Q: What does PBE give for tetragonal La2CoO4 (I4/mmm, tetragonal) (remark: doubtful)?
A: The mean density of states in a window of roughly ±0.2 eV centred on EF is 0.467 states/eV per atom.

In the lab, Cr2Te3 (P-31c) shows an ordered moment of 2.1 μB (for Cr, neutron diffraction).
Task: estimate the LDA result for Cr2Te3 (R-3, rhombohedral).
Answer: mean density of states in a window of roughly ±0.2 eV centred on EF 0.333 states/eV per atom, DOS spin polarization near EF 81.55 % and max. atomic spin moment ms 3.452 μ_B

Q: What does WC give for Sr2MnS4 (I4/mmm) (+1.2% biaxial strain in the (001) plane)?
A: The mean density of states in a window of roughly ±0.2 eV centred on EF is 0.481 states/eV per atom, the DOS spin polarization near EF is 31.70 % and the max. atomic spin moment ms is 2.968 μ_B.

Task: estimate the r2SCAN result for TiNb3Li4 (Im-3m) (-3% biaxial strain in the (111) plane).
Answer: mean density of states in a window of roughly ±0.2 eV centred on EF 0.467 states/eV per atom, total energy per atom referenced to zero strain 12.95 meV per atom and average in-plane stress (tensile positive) -4.668 GPa

Q: What does PBE give for MnFe (Pm-3m, cubic)?
A: The mean density of states in a window of roughly ±0.2 eV centred on EF is 1.189 states/eV per atom, the avg. Fermi velocity vF is 2.969 10⁵ m/s, the DOS spin polarization near EF is 50.56 %, the max. atomic spin moment ms is 1.642 μ_B, the ħω_p (directional average) is 6.180 eV and the orientation-averaged ρλ product is 5.601 10⁻¹⁶ Ω m².

In the lab, AuAl2 (Fm-3m) at ambient pressure shows a melting point of 1333 K.
Task: estimate the PBEsol result for purple plague (AuAl2) (Fm-3m) (at 6 GPa).
Answer: mean density of states in a window of roughly ±0.2 eV centred on EF 0.294 states/eV per atom, avg. Fermi velocity vF 10.96 10⁵ m/s and melting point 1186 K

Task: estimate the PBEsol result for Ni3Si (Pm-3m) (remark: doubtful).
Answer: mean density of states in a window of roughly ±0.2 eV centred on EF 0.449 states/eV per atom

Task: estimate the PBEsol result for Ir2Pd4Ge2Si (Pm, monoclinic).
Answer: mean density of states in a window of roughly ±0.2 eV centred on EF 0.416 states/eV per atom

Q: What does PBEsol give for HgTiNSb (P3m1, trigonal) (remark: doubtful)?
A: The mean density of states in a window of roughly ±0.2 eV centred on EF is 0.145 states/eV per atom.

Task: estimate the r2SCAN result for BaMnPb2 (I4/mmm).
Answer: mean density of states in a window of roughly ±0.2 eV centred on EF 0.622 states/eV per atom and max. atomic spin moment ms 4.003 μ_B

Q: What does PBE give for LaBiTi2O6 (P4/mmm)?
A: The mean density of states in a window of roughly ±0.2 eV centred on EF is 0.628 states/eV per atom, the DOS spin polarization near EF is 5.37 % and the max. atomic spin moment ms is 0.156 μ_B.

Q: What does LDA give for ordered Ge0.75Sn0.25 (P-4m2, tetragonal)?
A: The mean density of states in a window of roughly ±0.2 eV centred on EF is 0.055 states/eV per atom.